{"compound": "SnZnMgGeO6", "space_group": "R3, No. 146", "method": "PBE+D3(BJ)", "remark": "doubtful: it includes the strain energy of another functional's geometry", "excess enthalpy over a mechanical mixture of R3 MgZnGe2O6 and R3 MgZnSn2O6 [meV per atom]": 12.23}
{"compound": "TiPbSr2O6", "space_group": "P4mm, No. 99", "system": "vanadium replacing titanium, substitution level 1/4", "method": "PBE", "a [Å]": 3.928, "c-axis length [Å]": 9.808, "average distance from the dopant site to its nearest neighbor [Å]": 1.668, "volume change per atom [%]": 0.091}
{"compound": "RbAlF4", "space_group": "P4/mbm", "method": "PBEsol", "D_calc [g/cc]": 3.791, "mean nearest-neighbour distance [Å]": 1.985, "a [Å]": 5.122, "c-axis length [Å]": 6.291, "mean bond length at the Rb site for 8-fold coordination [Å]": 2.905, "experimental value": "a = 5.138, c = 6.291 Å (diffraction)"}
{"compound": "S-phase Al2CuMg", "method": "PBE", "density of electronic states g(E) within roughly 0.2 eV on either side of the Fermi level [states/eV per atom]": 0.282}
{"compound": "(11-20) Ga2PAs surface", "space_group": "P3m1, No. 156", "system": "5.9-Å-thick slab", "method": "HSE06@PBE", "theoretical energy band gap [eV]": 1.52, "experimental value": "bulk Ga2PAs (alloy, F-43m): band gap = 2.0 eV (300 K)"}
{"compound": "GaNb2C", "space_group": "P63/mmc, No. 194", "system": "point defect V_Ga×, 32-site supercell", "method": "rev-vdW-DF2", "density of electronic states g(E) within roughly 0.4 eV on either side of the Fermi level [states/eV per atom]": 0.427}
{"compound": "(110) rock-salt PbSe surface", "space_group": "Fm-3m, No. 225", "system": "13.1-Å-thick slab", "method": "PBEsol", "theoretical minimum direct band gap [eV]": 0.768, "experimental value": "bulk PbSe (rocksalt, Fm-3m): smallest direct gap = 0.29 eV (300 K)"}
{"compound": "Ag3Au", "space_group": "P63/mmc, No. 194", "system": "point defect Ga_Au, substitution level 1/6", "method": "PET-OMat-S (machine-learned potential)", "ΔE_sub [eV]": 0.07}
{"compound": "Al4P3As", "space_group": "Amm2, No. 38", "method": "B3LYP", "theoretical energy band gap [eV]": 2.73}
{"compound": "GaAlIn3P3As2", "space_group": "Cm, No. 8", "method": "PBEsol", "harmonic average of the effective mass of holes over crystal directions [m_0]": 0.126, "excess enthalpy over a mechanical mixture of Cm In3Ga2P3As2 and Cm In3Al2P3As2 [meV per atom]": -2.734}
{"compound": "Ga2TeSe", "space_group": "R3m", "system": "sheet, 3 layers", "method": "PBE+D3(BJ)", "energy of cleavage [J/m²]": 0.34}
{"compound": "CuPt-type GaInAs2", "system": "point defect As_Ga×, 28-site supercell", "method": "PBE+D3", "theoretical widest band gap in the vicinity of the Fermi level [eV]": 0.435, "theoretical gap between the highest occupied and lowest unoccupied levels [eV]": 0.435, "experimental value": "Ga0.5In0.5As (alloy): band gap = 0.8 eV (polycrystal, 100 K, direct, n = 5e16 to 2.5e18 cm-3, photoconductivity)"}
{"compound": "YNbO4", "space_group": "P21", "method": "PBEsol", "v_t (polycrystal) [km/s]": 3.708, "Debye temperature (elastic) [K]": 540.5}
{"compound": "(11-20) Al3PAs2 surface", "space_group": "P3m1, No. 156", "system": "7.9-Å-thick slab", "method": "vdW-DF-cx", "theoretical energy band gap [eV]": 1.19}
{"compound": "Ga4InN5", "space_group": "I-4, No. 82", "system": "point defect He_i×, 30-atom cell, μ_i = μ_i(pure element)", "method": "SCAN", "remark": "doubtful: it includes the strain energy of another functional's geometry", "formation energy E_f [eV]": 2.15}
{"compound": "(001) rutile SnO2 surface", "space_group": "P42/mnm, No. 136", "system": "4.9-Å-thick slab", "method": "HSE06", "theoretical energy band gap [eV]": 1.83, "experimental value": "SnO2 (P42/mnm): band gap = 3.5 eV (n-type electrode)"}
{"compound": "Ga2In2Se3Te", "space_group": "Pm, No. 6", "system": "nanosheet, 2-layer slab", "method": "r²SCAN+rVV10", "theoretical energy band gap [eV]": 1.30}
{"compound": "ReCo3", "space_group": "Imm2, No. 44", "method": "PBE", "mean bond length at the Co site for 12-fold coordination [Å]": 2.545}
{"compound": "Pb2GeSi9C12", "space_group": "P3m1, No. 156", "method": "LDA", "remark": "doubtful: it includes the strain energy of another functional's geometry", "formation energy from the elements [eV/atom]": 0.17}
{"compound": "YCo5", "space_group": "P6/mmm", "method": "revPBE", "density of electronic states g(E) within roughly 0.4 eV on either side of the Fermi level [states/eV per atom]": 1.382, "degree of spin polarisation around E_F [%]": -69.22, "maximum site-projected spin moment [μB]": 1.550, "experimental value": "ordered moment = 1.77 μB (CaCu5 type, for Co, 2c site, neutron diffraction)"}
{"compound": "(100) AlGaInSb3 surface", "space_group": "Imm2, No. 44", "system": "6.6-Å-thick slab", "method": "PBE+D3", "remark": "doubtful", "WF [eV]": 4.48}
{"compound": "Cd2SeTe", "space_group": "P3m1, No. 156", "method": "LDA", "remark": "doubtful: the gap is so narrow that the bands may be crossed or inverted", "theoretical minimum direct band gap [eV]": 0.067}
{"compound": "Sn2GeSiO8", "space_group": "C2/m, No. 12", "method": "r2SCAN", "formation energy from the elements [eV/atom]": -2.05}
{"compound": "NiRuSi2", "space_group": "P21, No. 4", "method": "MACE-MPA-0 (machine-learned potential)", "bulk modulus [GPa]": 199}
{"compound": "(101) D0c AlPt3 surface", "system": "6.7-Å-thick slab", "method": "PBEsol", "surface formation energy [J/m²]": 1.96}
{"compound": "GeBi2Se2Te2", "space_group": "R3m, No. 160", "system": "nanosheet, layer number N = 1", "method": "rev-vdW-DF2", "electron affinity (EA) [eV]": 5.17}
{"compound": "HgCdSSe", "space_group": "Pmm2, No. 25", "system": "point defect Se_Hg×, 32-site supercell", "method": "PBE+D4", "theoretical widest band gap in the vicinity of the Fermi level [eV]": 0.266, "theoretical gap between the highest occupied and lowest unoccupied levels [eV]": 0.266}
{"compound": "PtNiCu2", "space_group": "Cm", "system": "(010) surface, 5.3 Å film", "method": "PBEsol", "WF [eV]": 4.80}
{"compound": "2H-WTe2", "system": "nanosheet, 4-layer slab", "method": "rev-vdW-DF2", "VBM depth below vacuum [eV]": 4.88}
{"compound": "ZnHg2Cd2Te5", "space_group": "R3m, No. 160", "method": "PET-OMAD-S (machine-learned potential)", "bulk modulus [GPa]": 42}
{"compound": "(10-10) MoTaN2 surface", "space_group": "P-3m1, No. 164", "system": "9.9-Å-thick slab", "method": "PBEsol", "surface formation energy [J/m²]": 2.30}
{"compound": "vacancy-ordered double perovskite Cs2SnCl6", "space_group": "Fm-3m", "system": "neutral H interstitial, 36-atom cell, from the pure elements", "method": "r²SCAN+D3(BJ)", "remark": "doubtful: it includes the strain energy of another functional's geometry", "formation energy E_f [eV]": 1.37}